crystal; space group; system; method; remark; result; observed
trigonal SrSn₂Si₂; P-3m1, No. 164; +2.25% axial strain in the [0001] direction; PBEsol; doubtful; density of states N(E) averaged over approximately E_F ± 0.2 eV 0.278 states/eV per atom; -
tetragonal ordered CoGa₀.₅Al₀.₅; P4/mmm, No. 123; biaxially strained by +2% in the (110) plane, cell otherwise fixed; PBE; -; "density of states N(E) averaged over approximately E_F ± 0.2 eV 0.570 states/eV per atom; average electron speed at the Fermi level 2.430 10⁵ m/s; energy relative to the unstrained structure 11.75 meV atom⁻¹; mean in-plane stress (negative in compression) 7.702 GPa"; -
cubic YNi₃; Pm-3m, No. 221; -; PBEsol; -; "density of states N(E) averaged over approximately E_F ± 0.2 eV 0.968 states/eV per atom; average electron speed at the Fermi level 2.261 10⁵ m/s; highest spin moment of any atom 0.189 μ_B"; YNi3 (R-3m): ordered moment = 0.057 μB (for Ni, neutron diffraction)
trigonal NbMoN₂; P-3m1, No. 164; under 10 GPa pressure; r2SCAN; -; "density of states N(E) averaged over approximately E_F ± 0.2 eV 0.380 states/eV per atom; average electron speed at the Fermi level 6.308 10⁵ m/s"; -
rutile TaO₂; P4₂/mnm, No. 136; -; r2SCAN; -; density of states N(E) averaged over approximately E_F ± 0.2 eV 0.365 states/eV per atom; -
TiWN2; R-3m; on the lattice of TiNbN2; r2SCAN; -; "density of states N(E) averaged over approximately E_F ± 0.2 eV 0.528 states/eV per atom; average electron speed at the Fermi level 5.972 10⁵ m/s"; -
hexagonal IrAgGa₆; P-6m2, No. 187; -; PBEsol; -; density of states N(E) averaged over approximately E_F ± 0.2 eV 0.396 states/eV per atom; -
tetragonal Zr₃Ga₂; P4/mbm, No. 127; constrained to the Nb₃Ga₂ lattice; PBE; -; density of states N(E) averaged over approximately E_F ± 0.2 eV 0.938 states/eV per atom; -
AuCd; P63/mmc; -; PBE; -; "density of states N(E) averaged over approximately E_F ± 0.2 eV 0.262 states/eV per atom; average electron speed at the Fermi level 11.29 10⁵ m/s"; -
tetragonal BaNi₂Ge₂; I4/mmm, No. 139; -; PBE; -; density of states N(E) averaged over approximately E_F ± 0.2 eV 0.618 states/eV per atom; -
LaNiGa2; Cmmm; at 6 GPa; PBEsol; -; density of states N(E) averaged over approximately E_F ± 0.2 eV 0.698 states/eV per atom; -
Si3C2Ge; I-4m2; -; revPBE; -; density of states N(E) averaged over approximately E_F ± 0.2 eV 0.070 states/eV per atom; -
tetragonal BaCaFe₂O₆; P4/mmm, No. 123; -; PBE; -; "density of states N(E) averaged over approximately E_F ± 0.2 eV 0.227 states/eV per atom; spin polarization around the Fermi energy -25.97 %; highest spin moment of any atom 2.959 μ_B"; -
tetragonal HfTaN₂; P4/mmm, No. 123; constrained to the HfWN₂ lattice; r2SCAN; -; "density of states N(E) averaged over approximately E_F ± 0.2 eV 0.372 states/eV per atom; average electron speed at the Fermi level 9.639 10⁵ m/s"; -
HfZr2TiSi4; Pm; -; revPBE; -; density of states N(E) averaged over approximately E_F ± 0.2 eV 0.280 states/eV per atom; -
rock-salt VN; -; -; PBEsol; -; "density of states N(E) averaged over approximately E_F ± 0.2 eV 0.803 states/eV per atom; average electron speed at the Fermi level 4.430 10⁵ m/s"; -
cubic Sn₃As₂; Pn-3m, No. 224; -; PBE; -; density of states N(E) averaged over approximately E_F ± 0.2 eV 0.327 states/eV per atom; -
tetragonal TaVS₅; I4mm, No. 107; constrained to the TaNbS₅ lattice; r2SCAN; -; density of states N(E) averaged over approximately E_F ± 0.2 eV 0.617 states/eV per atom; -
orthorhombic Ta₂VC₃; Immm, No. 71; -2.4% equibiaxial strain in (001); LDA; -; density of states N(E) averaged over approximately E_F ± 0.2 eV 0.416 states/eV per atom; -
NaCu2; Fd-3m; -; AM05; -; "density of states N(E) averaged over approximately E_F ± 0.2 eV 0.277 states/eV per atom; Hill shear modulus 36.74 GPa; VRH-averaged elastic modulus E 93.14 GPa; C11 109.9 GPa; C12 45.19 GPa; C44 40.01 GPa"; -
trigonal Ni₂In₃; P-3m1, No. 164; +1.5% equibiaxial strain in (11-20); PBEsol; -; "density of states N(E) averaged over approximately E_F ± 0.2 eV 0.330 states/eV per atom; mean in-plane stress (negative in compression) 2.717 GPa"; -
trigonal HfNb₂N₃; P-3m1, No. 164; -; LAK; -; density of states N(E) averaged over approximately E_F ± 0.2 eV 0.417 states/eV per atom; -
monoclinic SnReSe₄; P2/m, No. 10; -; rev-vdW-DF2; doubtful: the run may have ended in a false, metastable or unconverged electronic or spin state; "density of states N(E) averaged over approximately E_F ± 0.2 eV 0.674 states/eV per atom; spin polarization around the Fermi energy 16.73 %; highest spin moment of any atom 0.716 μ_B"; -
cubic AsTe; Fm-3m, No. 225; +0.5% equibiaxial strain in (111); PBE; doubtful; "density of states N(E) averaged over approximately E_F ± 0.2 eV 0.574 states/eV per atom; average electron speed at the Fermi level 14.24 10⁵ m/s"; -